formula & symmetry & system & functional & remark & highest optical phonon frequency at Γ [cm-1] & observed \\
\hline
ZnS & R3m & in the ZnSe lattice & DFT (PBEsol) & without LO-TO splitting & 275 & unstrained ZnS (F-43m): highest zone-centre phonon = 277.5 cm⁻¹ (16 K, Raman scattering) \\
B2 CoAl & Pm-3m & +4.5% shear strain between [001] and [110] & DFT (PBEsol) & without LO-TO splitting & 376 & - \\
sinoite (Si2N2O) & - & (010) biaxial strain, ε = -1.5% & DFT (r2SCAN) & without LO-TO splitting & 1103 & - \\
ordered Mg0.5Zn0.5Se0.25Te0.75 & P-4m2 & in the Cd2Zn2SeTe3 lattice & DFT (PBEsol) & without LO-TO splitting & 302 & - \\
SrCuSn2Si & I4mm & in the SrPtSn2Si lattice & PET-OMat-S (machine-learned potential) & without LO-TO splitting & 298 & - \\
Ba4MgSe5 & R-3m & - & DFT (PBEsol) & without LO-TO splitting & 234 & - \\
ordered Ba0.25Sr0.75NiSi & I4mm & (100) biaxial strain, ε = +0.75% & DFT (r2SCAN) & without LO-TO splitting & 357 & - \\
TiNbWAl & P4mm & - & DFT (r2SCAN) & without LO-TO splitting & 312 & - \\
NiCo2Ga3 & P4/mmm & - & DFT (PBEsol) & without LO-TO splitting & 250 & - \\
Mg2NiAu & Fm-3m & - & vdW-DF2 & without LO-TO splitting & 293 & - \\
Pb2SiGe3 & Cm & - & DFT (r2SCAN) & without LO-TO splitting & 364 & - \\
MgIrPtZn & F-43m & - & MACE-MPA-0 (machine-learned potential) & without LO-TO splitting & 312 & - \\
α-Si3N4 & - & - & DFT (r2SCAN) & without LO-TO splitting & 1037 & highest zone-centre phonon = 1034 cm⁻¹ (powder, Raman spectroscopy at room temperature) \\
H2AlBr5 & P1 & - & r2SCAN+D3(BJ) & without LO-TO splitting & 2415 & - \\
ordered ZrIn0.5Al0.5 & P4/mmm & (100) plane strained biaxially by +1%, remaining dimensions unchanged & PET-MAD-S 1.6 (machine-learned potential) & without LO-TO splitting & 301 & - \\
HfTaV & Imma & - & DFT (PBEsol) & without LO-TO splitting & 271 & - \\
ZnO2 & Pa-3 & +2% biaxial strain in the (001) plane & hybrid DFT (HSE06) & without LO-TO splitting & 961 & - \\
Y2SnS & R-3m & - & PET-OMAD-S (machine-learned potential) & without LO-TO splitting & 307 & - \\
alpha-CuGaO2 & - & - & hybrid DFT (HSE06) & without LO-TO splitting & 730 & highest zone-centre phonon = 729 cm⁻¹ (rhombohedral delafossite, Raman spectroscopy) \\
HfNiCuIn & F-43m & (001) biaxial strain, ε = -1% & PET-OMat-S (machine-learned potential) & without LO-TO splitting & 180 & - \\
Ba6Bi3IBr2 & C2/m & in the Sr6Bi3IBr2 lattice & DFT (PBEsol) & without LO-TO splitting & 124 & - \\
Na2GaF5 & P4/mmm & - & HISS & without LO-TO splitting & 649 & - \\
Bi2S2Se & R-3m & +1.6% [1-100] uniaxial strain & HSE06+D3(BJ) & without LO-TO splitting & 270 & - \\
Rb2TeS2 & Cmc21 & - & PET-OMat-S (machine-learned potential) & without LO-TO splitting & 331 & - \\
Ba2InPO6 & Fm-3m & - & DFT-LDA & without LO-TO splitting & 753 & - \\
RuFeO3 & Amm2 & - & SevenNet-0 (machine-learned potential) & not the ground state; doubtful: it relaxed to a cell whose proportions differ from the given one's by over 8%; without LO-TO splitting & 467 & - \\
MgZrNi2 & P4/mmm & - & hybrid DFT (HSE06) & without LO-TO splitting & 283 & - \\
V3W5 & Im-3m & (110) biaxial strain, ε = +0.75% & PET-OMat-S (machine-learned potential) & without LO-TO splitting & 290 & - \\
K2MgHfTe4 & I-42m & - & hybrid DFT (HSE06) & without LO-TO splitting & 255 & - \\
Sr2AlNbO6 & I4/m & - & DFT (r2SCAN) & doubtful; without LO-TO splitting & 848 & - \\
Ru3Si & Fm-3m & - & hybrid DFT (HSE06) & without LO-TO splitting & 249 & - \\
Ag3Sb & Pmmn & - & HSE12 & without LO-TO splitting & 135 & - \\